rev-vdW-DF2 run on Sn₃Te₄ (space group R3̄m) finished: calculated band gap Eg = 0.00 eV
HSE run on As₂Te₂Se (space group P2₁/c) finished: calculated band gap Eg = 1.13 eV; vs experimental value: As2Te2Se (amorphous): optical gap 1.2 eV (absorption gap extrapolated to 0 K)
r²SCAN run on VReB2 (space group Amm2) finished: calculated band gap Eg = 0.00 eV
r²SCAN+rVV10 run on Ag₃SnGe₃SiP₆ (space group Cm) finished: calculated band gap Eg = 0.41 eV
HSE run on Mg₂HgAs₂ (space group Ibca) finished: calculated band gap Eg = 0.65 eV
HSE run on rubidium tetraiodozincate (space group P2₁/m) finished: calculated band gap Eg = 4.06 eV
HSEsol run on Y₃CNS (space group P3m1) finished: calculated band gap Eg = 0.50 eV
HSE run on Hg(NH₂)Br (space group Pmma) finished: calculated band gap Eg = 3.23 eV
GGA-PBEsol run on YRuIrSn (space group F-43m) finished: calculated band gap Eg = 0.00 eV
HSE run on NaCaSnBrCl₄ (space group Cm) finished: calculated band gap Eg = 2.71 eV
optB86b-vdW run on TiSiTe (space group P3̄m1) finished: calculated band gap Eg = 0.00 eV
HSE run on Mg₂GeSe₃ (space group Imm2) finished: calculated band gap Eg = 1.62 eV
r²SCAN+D4 run on vanadium pentoxide (space group Pnma) finished: calculated band gap Eg = 2.36 eV; vs experimental value: V2O5 (orthorhombic layered (Pmmn)): optical gap 2.38 eV (optical reflectance)
r²SCAN+U run on MgFe₂PdO₆ (space group R3) finished: calculated band gap Eg = 1.76 eV
HSE run on NaBe2AlO4 (space group R-3m) finished: calculated band gap Eg = 7.52 eV
an optimally tuned hybrid with spin-orbit coupling run on zinc-blende GaAs (space group F-43m) finished: calculated band gap Eg = 1.25 eV; vs experimental value: band gap 1.43 eV (zincblende)